Simulation summary

## LaTaO4 in P21/c, temperature: 300
Boltzmann equation in r2SCAN results
average lattice thermal conductivity at 300 K (r2SCAN): 2.2 W/(m·K)
smallest eigenvalue of the κL tensor at 300 K (r2SCAN-BTE): 1.30 W/(m·K)
highest-to-lowest directional ratio of lattice thermal conductivity κl at 300 K obtained by solving the BTE with r2SCAN force constants: 2.45
average frequency-normalised phonon broadening at 300 K at the r2SCAN level: 2.8 %
off-diagonal fraction κOD/κL at 300 K (BTE, r2SCAN): 37.14 %

## orthorhombic Li₂InGeO₃N in Pmn2₁, #31
G₀W₀@r2SCAN results
onset of fast impact ionization (II) by conduction electrons in one-shot GW: 10.4 eV
theoretical G0W0 band gap used for the impact ionization rates: 3.36 eV
G0W0 onset energy for rapid impact ionization by hot holes: 7.0 eV
electron lifetime τ(Ec + 15 eV) from G_0W_0: 2.30 fs

## tetragonal CaMnF₄ in I4₁/a, #88
r2SCAN results
largest site-resolved magnetic moment: 4.18 μ_B
magnetisation μ0M: 0.00 T
energy of the lowest non-ferromagnetic order relative to the ferromagnetic state: -3 meV per magnetic atom

## triclinic Zn₄Al₁₃O₂₂(NO₂)₂F in P1̄, #2
r2SCAN+rVV10 results
atomic volume: 10 Å^3/atom

## MgBe3O4 in Pmn21
r2SCAN results
high-frequency dielectric constant ε∞ (r2SCAN): 2.91

## trigonal PtHg₂ in P3̄m1, #164
optB86b-vdW results
net magnetization: 0.0 Bohr magnetons per atom

## hexagonal Ca₂IrO₄ in P6̄2m, #189
r2SCAN, with independent particles results
imaginary refractive index k of the film at 365 nm: 0.38
refractive index n of the film at 365 nm: 2.36

## orthorhombic La₂ZnO₄ in Pnma, #62
r2SCAN results
theoretical Kane energy EP of the lowest direct interband transition: 0.57 eV

## orthorhombic ordered SnSe₀.₅S₀.₅ in Pmn2₁, #31, temperature: 900, bands: hse06, carriers: holes, doping: 19
perturbation theory (r2SCAN) results
ε∞ used in AMSET: 12.2

## orthorhombic Fr₂ZrO₃ in Cmce, #64
PBEsol results
atomic volume: 25 Å^3/atom

## orthorhombic Zn₄Si₁₀O₂₃F₂ in P2₁2₁2, #18
r2SCAN results
compression modulus: 42 GPa

## trigonal Nb₅C₄N in P3̄m1, #164
r2SCAN results
mass per unit volume: 7.86 g/cm3
signed distance to the hull of all other phases (positive above): 22 meV/atom
E_coh: 7.50 eV atom⁻¹
DOS(EF): 0.28 per eV per atom

## tetragonal ScCuAl₄ in P4/mmm, #123
PBEsol results
electrical resistivity at 300 K: 11 μΩ cm

## triclinic PbSe₄ in P1, #1
r2SCAN+rVV10 results
mass per unit volume: 6.08 g/cm3
signed distance to the hull of all other phases (positive above): 34 meV/atom
E_coh: 3.02 eV atom⁻¹

## tetragonal Y₃InO₄Br₂ in P4/mmm, #123
HSE06 results
theoretical smallest valence-to-conduction band separation at the same k-point: 2.21 eV

## SiCO4 in I-4
HSE06 results
theoretical smallest valence-to-conduction band separation at the same k-point: 9.43 eV

## hexagonal AlNbO₃ in P6̄m2, #187
r2SCAN results
atomic volume: 10 Å^3/atom

## ZnAl3GeN5 in P2221
r2SCAN results
high-frequency dielectric constant ε∞ (r2SCAN): 4.76

## monoclinic Zr₄Nb₄Ni in C2/m, #12
isotropic Eliashberg theory in r2SCAN results
isotropic Eliashberg Tc: 13.3 K

## trigonal Rb₃KBa₄Ti₄Nb₄O₂₄ in P3m1, #156
r2SCAN results
remark: without LO-TO splitting
maximum zone-center phonon frequency (no LO-TO splitting): 856 cm-1

## orthorhombic TaPt₂ in Cmcm, #63
r2SCAN results
atomic volume: 16 Å^3/atom
lab value: volume 15.90 Å³/atom (diffraction)

## rhombohedral SnBi₄As₃ in R3m, #160
r2SCAN results
atomic volume: 31 Å^3/atom

## monoclinic SrSeO₃ in P2₁/m, #11
the Bethe-Salpeter equation (on r2SCAN's bands) results
Bethe-Salpeter binding energy Eb of the first singlet exciton: 1.010 eV
splitting between the lowest singlet and the lowest bright exciton: 0.000 meV
splitting between the lowest singlet and the first non-dark singlet: 0.000 meV
total oscillator strength of the lowest bright exciton: 0.84 per nm³
first bright exciton's oscillator strength in its most strongly absorbed polarisation: 2.5 per nm³
singlet–triplet energy gap ΔEST: 774.4 meV

## C2H6B2F2 in P-1, (1-10) surface
r2SCAN+D4 results
γ_surf: 0.1 J/m2

## WC-type TaAs(112̄0) slab
r2SCAN+rVV10 results
work function Φ: 4.4 eV

## Ba3GaN3 in P63/m
r2SCAN results
net magnetization: 0.0 Bohr magnetons per atom

## Ru2Ga2Ge6Te3 in P-6m2
r2SCAN results
compression modulus: 76 GPa

## CaPbSnTe3 in Imm2
r2SCAN+rVV10 results
mass per unit volume: 6.30 g/cm3
signed distance to the hull of all other phases (positive above): 23 meV/atom
E_coh: 3.59 eV atom⁻¹

## B2 IrAl
r2SCAN results
atomic volume: 13 Å^3/atom

## hexagonal ordered Ba₀.₅Ca₀.₅Pt₂ in P6/mmm, #191
r2SCAN results
atomic volume: 24 Å^3/atom

## hexagonal ordered W₀.₇₅Mo₀.₂₅S₂ in P6̄m2, #187
r2SCAN+rVV10 results
mass per unit volume: 6.91 g/cm3
signed distance to the hull of all other phases (positive above): 0 meV/atom
E_coh: 5.59 eV atom⁻¹

## CaMnSb3 in Pbcm
r2SCAN results
mass per unit volume: 5.93 g/cm3
signed distance to the hull of all other phases (positive above): 61 meV/atom
E_coh: 3.09 eV atom⁻¹
DOS(EF): 0.23 per eV per atom